1. triclinic Ag₂MnCl₅ [#1]: DFT (LDA) maximum site-projected spin moment 3.835 Bohr magnetons
2. Co₂Ni, (001)-oriented film, ~10 Å thick ({100} of the parent cubic lattice), outermost Co replaced by Rh: HSEsol maximum site-projected spin moment 2.197 Bohr magnetons
3. triclinic Cu₃Nb₂O₈ [#2]: HSE03 (remark: not the ground state) maximum site-projected spin moment 0.747 Bohr magnetons [experiment: ordered moment = 0.89 μB (triclinic, polar helicoidal magnetic phase, powder, for Cu, 1.6 K)]
4. UIr2Ge2 [P4/nmm], (100) surface, 6.2 Å film: DFT-PBEsol (remark: not the ground state; doubtful: the result may have an error that comes from the set-up or the analysis) maximum site-projected spin moment 2.056 Bohr magnetons